MACE-MPA-0 (machine-learned potential) run on 1T-palladium diselenide, under uniaxial strain of +1.2% in the [0001] direction finished: volume per atom = 20.6 Å³/atom; vs lab value: unstrained PdSe2 (Pbca): volume 21.20 Å³/atom (diffraction)
GGA-PBEsol run on SrCu5Te6 in C2/m finished: volume per atom = 24.2 Å³/atom
r²SCAN run on SrMg2Pt4Si4 in I-42m, under an applied pressure of 5 GPa finished: volume per atom = 17.8 Å³/atom
GGA-PBEsol run on KPN5O2 in P21/c finished: minimum optical phonon frequency ω_min at the Γ point (imaginary modes negative) = 23.71 cm^-1
r2SCAN+rVV10 run on SnBrI in Pnma, (001) plane strained biaxially by +1.5% finished: directional harmonic mean hole mass ⟨1/mh*⟩⁻¹ = 0.594 m_e, elastic strain energy = 1.283 meV atom⁻¹, average in-plane stress (tensile positive) = 0.396 GPa
MACE-MPA-0 (machine-learned potential) run on La2Mn2O5 in Pbam (remark: doubtful: it relaxed to a cell whose proportions differ from the given one's by over 8%) finished: bulk modulus B = 71 GPa
PET-OMat-S (machine-learned potential) run on Ag4Mg5Tl in P4/mmm, (001) plane strained biaxially by +1.5% finished: volume per atom = 19.9 Å³/atom
r²SCAN run on La4SeS3O4 in Cm finished: cell length a = 5.980 Å, unit-cell parameter b = 13.34 Å, c-axis lattice parameter = 5.975 Å, density = 5.537 g/cm³, average nearest-neighbor distance = 2.311 Å, cell angle beta (conventional cell) = 90.01 deg